Calculations on Ga$_{2}$Ni$_{3}$IrRe$_{2}$ (P$\bar{4}$m2, no. 115) with DFT-LDA yield an incompressibility of 276 GPa.
With DD-RSH-CAM, we obtain for CaGe2O5 (P-1) (at 12 GPa) a theoretical E$_{g}$^dir of 7.088 eV.
In the lab, unstrained V3As2 (P4/m) shows a volume of 14.78 Å³/atom (diffraction). Calculations on V$_{3}$As$_{2}$ (P4/m, no. 83) (ε$_{biax}$ = -3% in the (110) plane) with GGA-PBEsol yield a volume per atom of 13.6 Å³/atom.
As measured, CCl3F3Si (C2/m) has a volume of 21.24 Å³/atom (diffraction). With HSE06+D3, we obtain for CCl3F3Si (C2/m) a volume per atom of 22.0 Å³/atom.
Calculations on TiCr$_{2}$MnSe$_{6}$ (R3, no. 146) with r²SCAN (remark: doubtful) yield a theoretical band-gap energy of 0.20 eV.
Calculations on ReNa$_{2}$RbO$_{4}$ (I$\bar{4}$, no. 82) with PET-OMat-S (machine-learned potential) yield a volume per atom of 17.4 Å³/atom.
With r²SCAN, we obtain for Ni3Pb4 (R-3m) a volume per atom of 20.6 Å³/atom.
With GGA-PBEsol, we obtain for Sn$_{3}$IrCe (I4mm, no. 107) a formation energy per atom of -0.46 eV per atom.
Calculations on PbNi$_{9}$Fe$_{2}$ (P4/mmm, no. 123) with HISS yield a net magnetization of 1.17 μ_B/atom.
Calculations on GaAuCu$_{2}$Se$_{4}$ (I$\bar{4}$2m, no. 121) (ε$_{biax}$ = +2% in the (100) plane) with PET-OMat-S (machine-learned potential) yield a volume per atom of 23.1 Å³/atom.
In experiments on CuH (P63mc), the volume is 8.36 Å³/atom (diffraction). With r²SCAN, we obtain for NaCl-type copper(I) hydride a volume per atom of 7.2 Å³/atom.
With r²SCAN+rVV10, we obtain for Mg3Y2Lu2Co2 (Pm) a density of states within about 0.4 eV of the Fermi energy of 0.819 states/eV per atom.
With HSE, we obtain for Gd6CoTe2 (P-62m) (-2% uniaxial strain along [0001]) (remark: doubtful) a theoretical band-gap energy of 0.00 eV.
With SevenNet-0 (machine-learned potential), we obtain for V$_{2}$U (Fd$\bar{3}$m, no. 227) a formation energy per atom of 0.21 eV per atom.
Calculations on Cr6O (P-31m) with PET-OMat-S (machine-learned potential) yield a volume per atom of 17.9 Å³/atom.
Calculations on C$_{2}$N$_{4}$O$_{4}$S$_{3}$ (C2/c, no. 15) (at 3 GPa) with HSE06+D3(BJ) (remark: without LO-TO splitting) yield an ω$_{max}$(Γ) of 1649 cm^-1.